| Formula | Space group | Case | Method | Result | experiment |
|---|---|---|---|---|---|
| BaKSb | P31m, trigonal | - | r²SCAN | lattice constant a 9.026 Å; lattice constant c 5.228 Å | - |
| Pb4S3Se | Cmmm, orthorhombic | - | r²SCAN | lattice constant a 8.521 Å; lattice constant b 12.05 Å; lattice constant c 4.262 Å | - |
| RbNa2TaSe4 | I-42m | - | GGA-PBEsol | lattice constant a 7.530 Å; lattice constant c 8.753 Å | - |
| SnPt4La2Si3 | P-4m2, tetragonal | - | GGA-PBEsol | lattice constant a 4.327 Å; lattice constant c 10.12 Å | - |
| Sb2SSe2 | R3m, rhombohedral | - | HSE06+D3 | lattice constant a 3.959 Å; lattice constant c 28.91 Å; density 5.503 g/cm³; mean distance to the nearest neighbour 2.762 Å; mean spacing of the layers 9.637 Å | - |
| CdCu2GeTe4 | Fmm2, orthorhombic | - | GGA-PBEsol | lattice constant a 8.669 Å; lattice constant b 8.695 Å; lattice constant c 11.90 Å; density 6.089 g/cm³; mean distance to the nearest neighbour 2.590 Å; mean distance from Cu to its 4 nearest neighbours 2.544 Å | CdCu2GeTe4 (stannite, I-42m): density = 6.12 g/cm³ (300 K, X-ray) |
| ScZr2Fe | P4mm | - | r²SCAN | lattice constant a 3.179 Å; lattice constant c 7.746 Å | - |
| Mn3Ge | Pm-3m, cubic | Au incorporated on the Ge sublattice (Au_Ge), 1 in 8 | GGA-PBEsol | lattice constant a 3.596 Å; mean distance from the doped site to its 12 nearest neighbours 2.570 Å; change in volume per atom 0.343 % | - |
| Hf3Ta2NbC6 | P3m1 | Zr substituting for Hf (site 2 of 3), 1 in 9 | r²SCAN | lattice constant a 3.220 Å; lattice constant c 15.78 Å; mean distance from the doped site to its 6 nearest neighbours 2.318 Å; change in volume per atom 0.252 % | - |
| Ca2Rh3Zn | R-3m | Li substituting for Zn, 1 in 4 | r²SCAN | lattice constant a 5.410 Å; lattice constant c 12.53 Å; mean distance from the doped site to its 6 nearest neighbours 2.640 Å; change in volume per atom 0.137 % | - |
| Sn6V6Y | P6/mmm, hexagonal | Ga incorporated on the Sn sublattice (Ga_Sn) (6-fold site), 1 in 18 | r²SCAN | lattice constant a 5.461 Å; lattice constant c 9.199 Å; mean distance from the doped site to its 6 nearest neighbours 2.725 Å; change in volume per atom -0.792 % | - |
| tetragonal perovskite SnTiO3 | P4mm | Al substituting for Sn, 1 in 8 | r²SCAN | lattice constant a 3.824 Å; lattice constant c 4.495 Å; mean distance from the doped site to its 4 nearest neighbours 1.806 Å; change in volume per atom -0.870 % | - |
| SnRaLi2Se4 | I-42m, tetragonal | - | GGA-PBEsol | lattice constant a 7.131 Å; lattice constant c 8.583 Å; density 5.133 g/cm³; mean distance to the nearest neighbour 2.665 Å; mean distance from Li to its 4 nearest neighbours 2.646 Å | - |
| M'-yttrium tantalate | - | - | r²SCAN | lattice constant a 5.121 Å; lattice constant b 5.466 Å; lattice constant c 5.311 Å; β of the conventional cell 96.45 ° | a = 5.109, c = 5.296 Å (powder, synchrotron X-ray diffraction, on the paper's own axes) |
| Cu3AsS4 | P-43m, cubic | O incorporated on the S sublattice (O_S), 1 in 16 | r²SCAN | lattice constant a 5.221 Å; mean distance from the doped site to its 4 nearest neighbours 2.164 Å; change in volume per atom -2.034 % | - |
| Nb6Mg3O11 | P-3m1, trigonal | Co incorporated on the Nb sublattice (Co_Nb), 1 in 12 | r²SCAN | lattice constant a 6.023 Å; lattice constant c 7.432 Å; mean distance from the doped site to its 5 nearest neighbours 2.186 Å; change in volume per atom -1.039 % | - |